r²SCAN run on RuAg in P4/mmm (remark: doubtful) finished: atomic volume = 15.7 Å³/atom
r²SCAN run on TaGe in P63/mmc finished: atomic volume = 21.8 Å³/atom
PBE+U run on InMnO3 in P63/mmc (remark: not the ground state) finished: atomic volume = 12.3 Å³/atom
GGA-PBE run on LiAgGeO3 in Pmm2 finished: atomic volume = 14.0 Å³/atom
revPBE run on Ta3VO10 in Pm finished: atomic volume = 13.8 Å³/atom
PET-OMAD-S (machine-learned potential) run on ordered CdSe0.75Te0.25 in P3m1 finished: atomic volume = 29.6 Å³/atom
r²SCAN run on MgIn in Pm-3m finished: atomic volume = 22.7 Å³/atom [measured: MgIn (P4/mmm): volume = 23.03 Å³/atom (diffraction)]
GGA-PBEsol run on TiNbO4 in Cmmm, under uniaxial strain of -0.75% in the [100] direction finished: atomic volume = 11.0 Å³/atom